cubic Ru2ZrSn intermetallic (Fm-3m) by HSE06 -> calculated lowest direct bandgap 0.54 eV
BeAsP (C2/c) by HSE06 -> calculated lowest direct bandgap 1.22 eV, crystal density 3.70 g/cm³, decomposition energy ΔEd (compound minus competing phases) 38 meV per atom
trigonal In3MgN6SnY (P3) by r²SCAN -> calculated lowest direct bandgap 0.81 eV
α-lead(II) orthovanadate by r2SCAN+U -> calculated lowest direct bandgap 3.21 eV
BaW6Br3Cl11 (P31c) by HSE06 -> calculated lowest direct bandgap 4.27 eV, calculated band gap in the presence of spin-orbit coupling 3.99 eV
Ba2Sr4Er3Nb3O18 (C2/m) by HSE06 (remark: 4f levels left out) -> calculated lowest direct bandgap 4.79 eV, calculated band gap in the presence of spin-orbit coupling 4.72 eV
trigonal nickel manganese oxide (Ni2MnO3) (P-3m1) by r²SCAN -> calculated lowest direct bandgap 2.02 eV
orthorhombic cesium magnesium mercury telluride (Cs2MgHg2Te4) (Ibam) by HSE06 -> calculated lowest direct bandgap 2.19 eV, calculated band gap in the presence of spin-orbit coupling 1.83 eV
monoclinic copper indium tin sulfide (CuInSn2S4) (P21) by HSE06 -> calculated lowest direct bandgap 1.68 eV
trigonal Na2HfF6 (sodium hexafluorohafnate(IV)) (P-3m1) by r2SCAN0 -> calculated lowest direct bandgap 9.95 eV, crystal density 4.36 g/cm³, decomposition energy ΔEd (compound minus competing phases) 125 meV per atom
tetragonal mercury zinc tin telluride (HgZnSnTe4) (P-421m) by HSE06 -> calculated lowest direct bandgap 1.12 eV
monoclinic Lu3NaO12Rb4Ta2 (C2) by r2SCANh -> calculated lowest direct bandgap 4.96 eV, crystal density 6.54 g/cm³, decomposition energy ΔEd (compound minus competing phases) 38 meV per atom
orthorhombic CN3P (I212121) by HSE06 -> calculated lowest direct bandgap 5.41 eV, crystal density 1.56 g/cm³, decomposition energy ΔEd (compound minus competing phases) 212 meV per atom
hexagonal lutetium niobium oxide (LuNb3O6) (P63/mcm) by r2SCANh -> calculated lowest direct bandgap 2.01 eV, crystal density 7.36 g/cm³
rhombohedral Co2Si3Te3 (R-3) by HSE06 -> calculated lowest direct bandgap 1.39 eV
chalcopyrite AgAlSe2 (I-42d) by HSE06 -> calculated lowest direct bandgap 2.31 eV; vs experiment: band gap = 2.55 eV
In2Al3As5 (I-4m2) by r2SCANh -> calculated lowest direct bandgap 1.80 eV, crystal density 4.58 g/cm³
orthorhombic GaSbO4 (gallium antimonate) (Cmmm) by HSE06 -> calculated lowest direct bandgap 3.05 eV
rhombohedral B2MgO6Ti (R-3) by HSE06 -> calculated lowest direct bandgap 4.69 eV
cubic tantalum iron arsenide (TaFeAs) (F-43m) by HSE06 -> calculated lowest direct bandgap 2.57 eV
rhombohedral calcium nickel oxide (CaNiO2) (R-3m) by HSE06 -> calculated lowest direct bandgap 5.31 eV
monoclinic AgBO2 (silver metaborate) (Cc) by HSE06 -> calculated lowest direct bandgap 2.83 eV
ZnSnSbP (Cc) by HSE06 -> calculated lowest direct bandgap 0.93 eV
monoclinic As3Be2PSi2 (C2) by HSE06 -> calculated lowest direct bandgap 1.67 eV